Computed values

Crystal & Symmetry & System & Functional & Remark & Result & measured \\
\hline
LiNbO3-type ZnTiO3 & R3c & - & BEEF-vdW & - & average volume per atom 10.8 A^3/atom & - \\
Ca2SeH2 & P-3m1 & - & r²SCAN+D4 & - & ΔHf -1.29 eV atom⁻¹ & - \\
Zr5Mo2 & I4/mmm & - & DFT-r2SCAN & - & crystal density 7.451 g cm⁻³; mean nearest-neighbor separation 2.929 Å; lattice constant a 3.382 Å; lattice parameter c 25.26 Å; average Zr-site bond length (first coordination sphere) 3.150 Å & - \\
AgNiIn2Bi2 & F222 & - & PET-OMat-S (machine-learned potential) & - & average volume per atom 23.2 A^3/atom & - \\
AuPS2 & Pm & +2% (100) biaxial strain & HSE06+D3 & - & lowest optical-branch frequency at the BZ center (negative for an imaginary mode) 106.8 cm⁻¹ & - \\
LaLuNb2S8 & I-4 & - & optB88-vdW & - & orientationally averaged effective hole mass (harmonic average) 0.942 m0 & - \\
fluorite-type magnesium hydride & - & - & DFT-HSE06 & doubtful: it includes the strain energy of another functional's geometry & ΔHf -0.10 eV atom⁻¹ & MgH2 (P42/mnm): formation enthalpy = -76.1 kJ/mol (298 K) \\
SrF2 & P-62m & on the lattice of BaF2 & DFT-r2SCAN & - & calculated minimum direct energy gap 6.684 eV & - \\
VB4 & C2/m & - & DFT-PBEsol & doubtful: it relaxed to a cell whose proportions differ from the given one's by over 8% & average volume per atom 7.7 A^3/atom & - \\
WVTe4 & R3m & - & rVV10 & - & average volume per atom 26.7 A^3/atom & - \\
trifluorophosphine & Ama2 & at 0.5 GPa & DFT (LDA) & - & lowest optical-branch frequency at the BZ center (negative for an imaginary mode) 48.57 cm⁻¹ & - \\
VMoP2 & Pmc2_1 & 2/2 superlattice & DFT-PBEsol & - & B0 212 GPa & - \\
1T-niobium disulphide & P-3m1 & - & r²SCAN+rVV10 & - & average volume per atom 19.5 A^3/atom & - \\
magnesium hafnate & Cmcm & - & DD-r²SCANH & - & calculated bandgap 6.16 eV & - \\
zinc-blende gallium(III) arsenide & - & - & MS2 & - & calculated bandgap 0.85 eV & band gap = 1.42 eV (300 K, bulk) \\
CoPt3 & Pm-3m & under +1.2% shear between [110] and [001] & DFT-PBEsol & - & net spin moment 0.71 Bohr magnetons per atom & unstrained Co0.25Pt0.75 (Pm-3m): saturation moment per atom = 0.7 μB \\